crystal & symmetry & system & experiment & theory & remark & result \\
\hline
RuPd3Ir2Si3 & Amm2 & - & - & rVV10 & - & density of states within about 0.2 eV of the Fermi energy 0.574 states/eV per atom \\
Ba3Mn2FeO9 & P3m1 & -0.75% biaxial strain in the (0001) plane & - & BEEF-vdW & - & density of states within about 0.4 eV of the Fermi energy 0.439 states/eV per atom; electron spin polarization in an energy window around EF 30.16 %; highest spin magnetic moment among all atomic sites 3.176 μB \\
W2Ir3Co3 & P-6m2, No. 187 & - & - & PBEsol+DMFT & - & largest persistent d-electron local moment in the paramagnet 0.370 μB; largest instantaneous d-shell moment m_inst 1.513 μB; quasiparticle mass renormalization 1.499 \\
Fr3HBr2 & P-3m1 & on the lattice of Fr3HCl2 & - & HSE & - & theoretical minimum direct band gap 3.995 eV; Hill-averaged shear modulus GH 5.70 GPa; VRH Young's modulus 15.05 GPa; elastic modulus C11 19.58 GPa; elastic modulus C12 8.77 GPa; elastic modulus C13 12.35 GPa \\
Cd7S5SeTe & R3m, No. 160 & - & - & r²SCAN & - & calculated density 5.016 g/cm^3; mean nearest-neighbor separation 2.576 Å; unit cell dimension a 4.259 Å; lattice constant c 72.95 Å; average nearest-neighbor distance at the 4-coordinate Cd site 2.611 Å \\
InAl5As3P3 & P3m1 & at 3 GPa & - & GGA-PBEsol & - & theoretical minimum direct band gap 1.270 eV \\
PbCd3S4 & Cm & - & - & HSE & - & formation energy from the elements -0.62 eV per atom \\
ZrPdAl & Imma, No. 74 & - & - & PET-MAD-S 1.6 (machine-learned potential) & - & average volume per atom 16.9 Å3/atom \\
LaY3Co2In2 & Cm, No. 8 & - & - & PET-OMat-S (machine-learned potential) & - & average volume per atom 24.8 Å3/atom \\
MoN & Pnma, No. 62 & - & - & LDA & - & density of states within about 0.2 eV of the Fermi energy 0.397 states/eV per atom \\
CdAg3 & P63/mmc, No. 194 & (0001) in-plane biaxial strain of +1.5% & - & HSE & - & density of states within about 0.2 eV of the Fermi energy 0.208 states/eV per atom \\
E-phase TiNiSi & - & uniaxial strain ε = +2% along [100] & - & OFR2 & - & theoretical electronic band gap 0.00 eV \\
NbW2MoTe8 & P3m1, No. 156 & - & - & rVV10 & - & bulk modulus B0 39 GPa \\
SrIn2O4 & Ama2 & - & SrIn2O4 (Pnma): volume 13.10 Å³/atom (diffraction) & SevenNet-l3i5+D3(BJ) (machine-learned potential) & - & average volume per atom 17.7 Å3/atom \\
Cs3MnCl5 & I4/mcm, No. 140 & - & - & HSE & - & average volume per atom 36.7 Å3/atom \\
Zr2Pd2Sn & P4/mbm & - & - & PBEsol+SOC & - & theoretical electronic band gap 0.00 eV \\
PtAgSn6 & R-3, No. 148 & - & - & PET-OMAD-S (machine-learned potential) & - & average volume per atom 24.5 Å3/atom \\
Nb2Ir3Ru3 & P-3m1 & - & - & HSE & - & average volume per atom 14.4 Å3/atom \\
GeH3Cl & Cmc21, No. 36 & (001) in-plane biaxial strain of -1% & - & HLE17 & doubtful & mh* (harmonic average over directions) 2.222 m_0 \\
MgTi2O4 & Cmcm, No. 63 & (001) in-plane biaxial strain of +1.5% & - & r²SCAN & - & density of states within about 0.4 eV of the Fermi energy 0.446 states/eV per atom; energy relative to the unstrained structure 5.293 meV atom⁻¹; mean biaxial stress (tension positive) 5.950 GPa \\
TiSe3 & Cmcm, No. 63 & under 1 GPa pressure & - & LDA & - & average volume per atom 19.9 Å3/atom \\
BaCo2Si & P63/mmc, No. 194 & -3.6% equibiaxial strain in (0001), other strain components zero & - & HSE & - & theoretical electronic band gap 0.00 eV \\
La2FeCoO6 & R-3 & -1.5% uniaxial strain along [0001] & - & B3PW91 & - & highest spin magnetic moment among all atomic sites 4.069 μB \\
VS2 & R3m & on the lattice of TaS2 & - & rev-vdW-DF2 & - & mean nearest-neighbor separation 2.396 Å; average nearest-neighbor distance at the 6-coordinate V site 2.397 Å \\